| Crystal | Space group | System | Theory | Remark | Result | experiment |
|---|---|---|---|---|---|---|
| Ba2TiSnO6 | Pmm2 | - | PBE | - | length of lattice vector a 4.101 angstrom; lattice parameter b 8.153 angstrom; c-axis length 4.179 angstrom; density ρ 6.384 g cm⁻³; mean nearest-neighbor separation 2.153 angstrom; shortest O–X distance (X in the first shell) 1.825 angstrom | - |
| Nb2CGe MAX phase | P6_3/mmc | - | r2SCAN | - | lowest optical-branch frequency at the BZ center (negative for an imaginary mode) 104.4 cm^-1 | - |
| RbCsCuBr4 | I-4m2 | - | PBEsol | without LO-TO splitting | ω_max(Γ) 232 cm^-1 | - |
| BiTaS4 | Cmmm | - | AM05 | doubtful | DOS within ~0.2 eV of EF 0.164 states/eV per atom | - |
| CoCuAl5 | Cm | (010) plane strained biaxially by +1%, remaining dimensions unchanged | LDA | - | DOS within ~0.2 eV of EF 0.453 states/eV per atom | - |
| Cu2ScGaO4 | P-3m1 | - | AM05 | - | shear modulus (VRH average) 50.25 GPa; Young's modulus E in the Hill approximation 135.6 GPa; C11 211.3 GPa; C12 78.34 GPa; C13 104.5 GPa | - |
| TiWRu2 | P4/mmm | - | PET-OMat-S (machine-learned potential) | without LO-TO splitting | ω_max(Γ) 270 cm^-1 | - |
| WC-type molybdenum monocarbide | - | - | MS2 | - | V/N 10 Å3/atom | - |
| Ba3NP | Pm-3m | at the lattice parameters of Sr3NP | MACE-MPA-0 (machine-learned potential) | - | B0 78 GPa | - |
| Hf3Zr3TiN7 | I4mm | - | PET-MAD-S 1.6 (machine-learned potential) | - | B0 223 GPa | - |
| Ta2O5 | Pbam | +2.25% shear strain between [010] and [100] | PBEsol | - | computed direct band gap 2.927 eV | unstrained Ta2O5 (Amm2): band gap = 4.0 eV (powder, diffuse reflectance) |
| PbNbAsO6 | P312 | - | SCAN | - | computed direct band gap 1.517 eV | - |
| Mo2SeS3 | - | sheet, +0.8% biaxial strain in its plane | GFN1-xTB (tight binding) | - | computed direct band gap 1.306 eV | - |
| Li2HfMoO6 | R3 | - | HSE06 | - | computed direct band gap 4.595 eV | - |
| ZrPtSe2Te2 | - | 2D form | r2SCAN | doubtful | E_vac − E_CBM 4.6 eV | - |
| cubic zirconium(II) hydride | - | - | CHGNet 0.3.0 (machine-learned potential) | without LO-TO splitting | ω_max(Γ) 902 cm^-1 | - |
| Ta2CS | R-3m | - | PBE | - | B0 206 GPa | - |
| ordered In0.75Al0.25N | P3m1 | - | PBEsol | doubtful: the gap is so narrow that the bands may be inverted | electron effective mass m* 0.04 m₀ | - |
| Mg3Sn5O8 | P4mm | - | PBE+D3(BJ) | - | V/N 17 Å3/atom | - |
| ZrRuN2 | R-3m | under biaxial strain of -2% in the (0001) plane | PBE | - | V/N 10 Å3/atom | - |
| Cd3ZnS4 | P3m1 | +2.4% biaxial strain in the (0001) plane | PBE | - | V/N 25 Å3/atom | - |
| CuAl | P-6m2 | under uniaxial strain of -0.75% in the [0001] direction | EAM (force field) | - | E(ε) − E(0) 0.455 meV per atom; uniaxial stress (tension positive) -1.434 GPa | - |
| hexagonal nickel monoselenide | - | - | SevenNet-l3i5 (machine-learned potential) | - | V/N 15 Å3/atom | volume = 15.55 Å³/atom (diffraction) |
| dicalcium ruthenate | Cmce | under uniaxial strain of -1.5% in the [010] direction | SevenNet-0 (machine-learned potential) | - | V/N 13 Å3/atom | unstrained Ca2RuO4 (Pbca): volume = 12.69 Å³/atom (diffraction) |